Computed values

A 2D slab of ordered HfS₁.₄Se₀.₆ in Cm (1 layer) was studied in HISS, where its calculated band-gap energy equals 2.1 eV.
Ba₂SiTeS₃ in Cc was studied in HSE06, where its calculated band-gap energy equals 3.6 eV.
Rb2CuAuIBr5 in Fmm2 was studied in HSE06, where its calculated band-gap energy equals 1.3 eV.
A (100)-oriented surface of ZrNi₂In₅ in I4/mmm (10.8 Å film) was studied in r2SCAN, where its calculated band-gap energy equals 0.0 eV.
Within r2SCAN, ordered Sn₄BiAs₁.₅P₀.₅ in Pm is found to have a calculated band-gap energy of 0.0 eV.
Within MS-PBEl, Ca₃Cu₇MgZn in R3̄m is found to have a calculated band-gap energy of 0.0 eV.
Within PBEsol, a (100)-oriented surface of Au₈Zn₂Sn in C2/m (7.1 Å film) is found to have a calculated band-gap energy of 0.0 eV.
Within HSE06, a (112̄0)-oriented surface of BaGaAl in P6̄m2 (8.9 Å film) is found to have a calculated band-gap energy of 0.0 eV.
A (101̄1)-oriented surface of FePt₃ in P6₃/mmc (9.7 Å film) was studied in HSE06, where its calculated band-gap energy equals 0.0 eV.
Within TASK, Sb2SSe2 in R-3m is found to have a calculated band-gap energy of 0.6 eV. As measured, Sb2SSe2 (alloy, Pnma) has a band gap of 1.25 eV (nanostructure, optical absorption).
Within rev-vdW-DF2, a (110)-oriented surface of ordered Hf₀.₅Ti₁.₅Ga in Pmc2₁ (9.5 Å film) is found to have a calculated band-gap energy of 0.0 eV.
A (010)-oriented surface of Pt₂GeBi in Pbcm (10.9 Å film) was studied in HSE12, where its calculated band-gap energy equals 0.0 eV.
Hf₂Ti₂MoIr₃ in F222 was studied in r2SCAN, where its calculated band-gap energy equals 0.0 eV.
Within HSE06@PBE, a (010)-oriented surface of ordered Mg₀.₅Zn₀.₅O in Pmc2₁ (11.2 Å film) is found to have a calculated band-gap energy of 3.5 eV. Experiment gives Mg0.5Zn0.5O (alloy) a band gap of 4.5 eV (film).
ordered Cd₀.₅Hg₀.₅S in I4̄2d was studied in TASK, where its calculated band-gap energy equals 1.4 eV.
Within HSE06, Sb₂InSe₄Cl in P1̄ is found to have a calculated band-gap energy of 1.6 eV.
Within PBEsol, BaZnO2 in Cmcm is found to have a calculated band-gap energy of 2.3 eV.
Within optB86b-vdW, a thin (110)-oriented layer of TiRuRhZn (about 8 Å thick, with Ir for the outermost Rh) is found to have a calculated band-gap energy of 0.0 eV.
Within MS1, the (010) surface of Sc2ZrNiAu2Al3 in Amm2 (18.7 Å film) is found to have a calculated band-gap energy of 0.0 eV.
Within optB88-vdW, Al₂GaPN₂ in C2 is found to have a calculated band-gap energy of 0.0 eV.
A (112̄0)-oriented surface of LaAg₂Zn in R3̄m (11.4 Å film) was studied in EV93, where its calculated band-gap energy equals 0.0 eV.
Within HSE06, the (11-20) surface of BaAgP in P63/mmc (8.9 Å film) is found to have a calculated band-gap energy of 1.1 eV.
Within HISS+SOC, a (100)-oriented surface of InGa₃Al₂N₆ in C2 (14.4 Å film) is found to have a calculated band-gap energy of 3.6 eV.
A (100)-oriented surface of FrAuI₂Cl in I4/mmm (16.2 Å film) was studied in r2SCAN, where its calculated band-gap energy equals 1.1 eV.
Within r2SCAN, the (001) surface of Mg2C3 in Pnnm (9.3 Å film) is found to have a calculated band-gap energy of 1.3 eV.
A (100)-oriented surface of BaSrBiF₂ in I4mm (4.1 Å film) was studied in PBEsol, where its calculated band-gap energy equals 0.0 eV.
Within PBEsol+DMFT, a (101)-oriented surface of Fe₃Pt₂Ni in P4/mmm (10.3 Å film) is found to have a calculated band-gap energy of 0.0 eV.
Rh₃Pd in P4/mmm was studied in r2SCAN, where its calculated band-gap energy equals 0.0 eV.
Within HSE06, a thin (110)-oriented layer of Nb₂RuTe₄ (about 11 Å thick (on the ordered crystal's own axes), with S for the outermost Te) is found to have a calculated band-gap energy of 0.0 eV.
Within LDA, a (112̄0)-oriented surface of InGaTe in P3m1 (10.4 Å film) is found to have a calculated band-gap energy of 0.0 eV.
A (100)-oriented surface of Ti₂Te₃ in C2/m (18.0 Å film) was studied in HSE06 (remark: doubtful), where its calculated band-gap energy equals 0.4 eV.
Within HSE06, ordered InAl₀.₅Ga₀.₅Se₃ in P1 is found to have a calculated band-gap energy of 2.0 eV.